compound	symmetry	system	theory	remark	result	measured
Cs3BiSbBr9	P3m1	+2.4% uniaxial strain along [1-100], other dimensions held	GGA-PBE	-	orientationally averaged effective hole mass (harmonic average) 1.398 m_0; strain energy per atom 0.791 meV per atom; uniaxial stress σ (positive in tension) 0.289 GPa	-
AgS	C2/c	-	GGA-PBEsol	-	DOS near EF (about ±0.2 eV) 0.358 states/eV per atom; Fermi velocity averaged over the Fermi surface 6.026 10⁵ m/s	-
CaNi5	P6/mmm	-	GGA-PBE	-	crystallographic density Dx 6.662 g/cm3; average distance from each atom to its closest neighbor 2.501 Å; a-axis lattice constant 4.937 Å; c-axis length 3.938 Å; mean radius of the first coordination shell around the nickel site 2.443 Å	density 6.5 g/cm³, a = 4.952, c = 3.937 Å (powder, before hydrogen activation, X-ray diffraction)
gray As	R-3m	+1.2% uniaxial strain along [1-100]	PBE+D3(BJ)	-	average volume per atom 21.0 A^3/atom	unstrained As (R-3m): volume 21.33 Å³/atom (78 K, diffraction)
Ga2NAs	P3m1	-	RPBE	-	theoretical band-gap energy 0.00 eV	-
Mg3Y2As4	P-43m	-0.75% (001) biaxial strain	GGA-PBE	-	orientationally averaged effective hole mass (harmonic average) 0.478 m_0; strain energy per atom 0.863 meV per atom; half-trace of the in-plane stress tensor (compression negative) -0.616 GPa	-
platinum ditelluride (PtTe2)	P-3m1	+3% strain along [0001], no Poisson relaxation	r2SCAN+D3(BJ)	-	DOS near EF (about ±0.2 eV) 0.387 states/eV per atom; Fermi velocity averaged over the Fermi surface 5.321 10⁵ m/s; strain energy per atom 2.509 meV per atom; uniaxial stress σ (positive in tension) 1.082 GPa	-
Pt4GeSi3	Pm	uniaxially strained by +2% along [100]	GGA-PBEsol	-	DOS near EF (about ±0.2 eV) 0.242 states/eV per atom; strain energy per atom 3.098 meV per atom; uniaxial stress σ (positive in tension) 3.139 GPa	-
HgAl2Te4	I-4	-	HSE06@PBE	-	theoretical minimum direct band gap 1.857 eV	-
AgAlGe2O6	R-3	-	PW91	doubtful: it includes the strain energy of another functional's geometry	enthalpy of formation -1.74 eV atom⁻¹	-
LaMn2Li3	P6/mmm	+2.4% strain along [1-100], no Poisson relaxation	PW91	-	net magnetization 0.00 μ_B/atom	-
Ti3TaAl8	Imm2	-	EAM (force field)	-	modulus of rigidity (Hill average) 17.69 GPa; aggregate Young's modulus Y (VRH) 48.54 GPa; Poisson's ratio (Hill) 0.372; longitudinal sound speed in the polycrystalline material 4.450 km s⁻¹; polycrystalline transverse sound velocity 2.009 km s⁻¹; θD from elastic constants 262.0 K	-
HfZrVN3	P3m1	-2.4% (0001) biaxial strain	GGA-PBEsol	doubtful	DOS near EF (about ±0.2 eV) 0.454 states/eV per atom; strain energy per atom 18.00 meV per atom; half-trace of the in-plane stress tensor (compression negative) -11.60 GPa	-
MgGeTi2O6	R3	-	B3LYP	-	theoretical minimum direct band gap 3.494 eV	-
HfTi7Si7Ge	Pm	-	r²SCAN	-	enthalpy of formation -0.78 eV atom⁻¹	-
Ag	Fm-3m	-	SevenNet-0 (machine-learned potential)	-	average volume per atom 18.1 A^3/atom	volume 17.05 Å³/atom (293 K, diffraction)
tetratantalum hafnium pentacarbide (HfTa4C5)	R-3m	-1% (0001) biaxial strain	GGA-PBEsol	-	relative change in the (0001) interplanar spacing 0.733 %	-
kochkarite (PbBi4Te7)	-	uniaxially strained by +0.8% along [11-20]	PBE+D3(BJ)	-	orientationally averaged effective hole mass (harmonic average) 0.076 m_0	-
Ca6PSbCl6	P4/mmm	-	GGA-PBE	-	bulk modulus K 35 GPa	-
TiGeSi	C2/c	-	GGA-PBEsol	-	distance from silicon to the closest atom in its first coordination shell 2.557 Å; longest Si–X distance (X = first-shell neighbor) 2.825 Å	-
SrCaHf2O6	P4/mmm	-	GGA-PBE	without LO-TO splitting	ω_max(Γ) 828 1/cm	-
titanium monosilicide (TiSi)	Cmmm	uniaxially strained by -2% along [100]	GGA-PBEsol	-	DOS near EF (about ±0.2 eV) 0.553 states/eV per atom; strain energy per atom 2.727 meV per atom; uniaxial stress σ (positive in tension) -2.761 GPa	-
Sn2GeSi	P2_1/m	-	HSE	-	theoretical minimum direct band gap 0.520 eV	-
Sb4As3I3	C2/m	+2% (001) biaxial strain	r2SCAN+rVV10	-	DOS near EF (about ±0.2 eV) 0.405 states/eV per atom	-